Simulation summary

VTa₂C₃ (space group I4/mmm), neutral vanadium monovacancy, supercell size: 30 atoms by GGA-PBEsol → electronic density of states near the Fermi level (within about 0.4 eV) 0.310 states/eV per atom
cubic BiNa₃ (1 1 0) surface, d_slab = 13.4 Å by GGA-PBE → workfunction 3.5 eV
IrAg (space group P4/mmm) by r²SCAN (remark: doubtful: it includes the strain energy of another functional's geometry) → mixing enthalpy (reference states: Ir and Ag, both in space group Fm3̄m) 555.1 meV per atom
orthorhombic InS (0 1 0) surface, d_slab = 21.3 Å by r2SCAN+rVV10 (remark: doubtful: it includes the strain energy of another functional's geometry) → specific surface energy 1.0 J/m^2
CuCo, film with its surfaces parallel to the (112̄0) planes, ≈7 Å thick, Co → Al substitution at the outermost Co sites by GGA-PBEsol → avg. NN distance rNN 2.412 Å, thickness excluding van der Waals radii 6.200 Å, substituent–host nearest-neighbor distance in the film 2.432 Å
HgCd₃S₂Se₂ (space group Pm), Al substituting for Hg, site fraction 1/4 by GGA-PBEsol → computed widest gap in the density of states around EF 0.248 eV, computed energy separation between the highest filled and lowest empty states 0.000 eV
Cd2SSe (space group P4/mmm), neutral Cd vacancy (next to 2 S and 4 Se), 32-atom cell, from the pure elements by GGA-PBEsol → E_form 2.1 eV
Zn₃Hg₂S₅ (space group Cm), neutral S monovacancy (site 3 of 5), 30 atoms per supercell, pure elements as reference by r²SCAN → E_form 4.1 eV
SnSiO₄ (1 0 0) surface (space group I4̄), d_slab = 10.5 Å by GGA-PBEsol → specific surface energy 0.6 J/m^2
CoFeAs₂ (0 1 0) surface (space group Pmn2₁), d_slab = 15.6 Å by GGA-PBEsol (remark: doubtful) → workfunction 4.8 eV
NbTaP₂ (0 1 0) surface (space group Imm2), d_slab = 10.0 Å by GGA-PBE → specific surface energy 2.7 J/m^2
SnPbSeTe (space group R3m) by r²SCAN (remark: doubtful: it includes the strain energy of another functional's geometry) → E_f -0.4 eV per atom
Bi₂MnSe₂Te₂ (space group P1) by r2SCAN+rVV10 → maximum local spin moment 4.428 Bohr magnetons
Ga₂In₂SSe₃ (space group P3m1), Pb substituting for Ga (next to 1 In and 3 Se), 1 in every 8, with +1% equibiaxial strain parallel to (0001) in the ordered crystal's frame by GGA-PBE (remark: doubtful: the moment doesn't fit the electron count, so bands are partly filled on this k-mesh) → M_tot per cell 0.541 Bohr magnetons, maximum local spin moment 0.053 Bohr magnetons
RuB2-type OsB₂ (1 0 0) surface, d_slab = 7.2 Å by PET-MAD-S 1.6 (machine-learned potential) → specific surface energy 2.7 J/m^2
γ-GaSe, two-dimensional crystal, number of layers: 4 by HSE06@PBE → computed band-gap energy 1.8 eV; vs lab value: GaSe (R3m): band gap = 3.0 eV (film, doped, 2 layers, 77 K, Scanning tunnelling spectroscopy)
W₄Se₅Te₃ (space group P3m1), Ga substituting for W (site 2 of 4), site fraction 1/12 by PBE+D3(BJ) → substitutional energy 2.7 eV
Ta₂Si (space group Fm3̄m) by GGA-PBE → electronic density of states near the Fermi level (within about 0.4 eV) 0.673 states/eV per atom
NiFe₂Co₃ (1 1 0) surface (space group Pmm2), d_slab = 6.0 Å by PET-OMat-S (machine-learned potential) → specific surface energy 2.1 J/m^2
Ga₂InAl₃Sb₆ (space group P1) by r²SCAN → electron effective mass 0.16 m_e
Hg₂SSe (112̄0) surface (space group P3m1), d_slab = 6.4 Å by GGA-PBEsol → computed band-gap energy 1.0 eV
ZnGdSi (112̄0) surface (space group P6̄m2), d_slab = 10.2 Å by PET-OMat-S (machine-learned potential) → specific surface energy 1.3 J/m^2
GeSi2N4 (space group Cc), In substituting for Ge, 1 in 4 by GGA-PBEsol → substitutional energy 2.7 eV
NbN (1 1 0) surface (space group I4₁md), d_slab = 7.2 Å by GGA-PBEsol → electron affinity (EA) 2.8 eV
Mg₆P₂SbAs (space group C2/m) by PET-OMAD-S (machine-learned potential) → E_f -0.4 eV per atom
CoNiSi4 (space group I41/amd), (110) surface, 7.6 Å film by GGA-PBEsol → electronic density of states near the Fermi level (within about 0.2 eV) 0.396 states/eV per atom
Hf₄N₃ (112̄0) surface (space group R3m), d_slab = 8.0 Å by GGA-PBE → electronic density of states near the Fermi level (within about 0.2 eV) 0.511 states/eV per atom
ZnNiMn₂ (1 1 0) surface (space group P4/mmm), d_slab = 8.2 Å by GGA-PBE → electronic density of states near the Fermi level (within about 0.2 eV) 0.602 states/eV per atom, spin polarization P close to the Fermi level -24.67 %, maximum local spin moment 3.777 Bohr magnetons
TiO₂(B) (space group C2/m), (1 0 0) surface plane, d_slab = 17.3 Å by LDA → specific surface energy 1.0 J/m^2; vs lab value: TiO2 (rutile, P42/mnm): mean surface energy = 2.2 J/m² (anhydrous surface)
InScY₂N₄ (space group I4̄m2), Si substituting for N (next to 1 In, 2 Sc and 3 Y), site fraction 1/16 by GGA-PBE → lattice parameter a 4.879 Å, unit-cell parameter c 9.571 Å, avg. dopant–NN distance (6 neighbors) 2.594 Å, ΔV_atom/V_atom 4.760 %
Bi₂Sb₂SeSTe₄ (space group Cm) by PET-OMAD-S (machine-learned potential) → bulk elastic modulus 27 GPa
Mo₂W₃ (0 1 0) surface (space group Fmmm), d_slab = 8.9 Å by GGA-PBEsol → workfunction 4.8 eV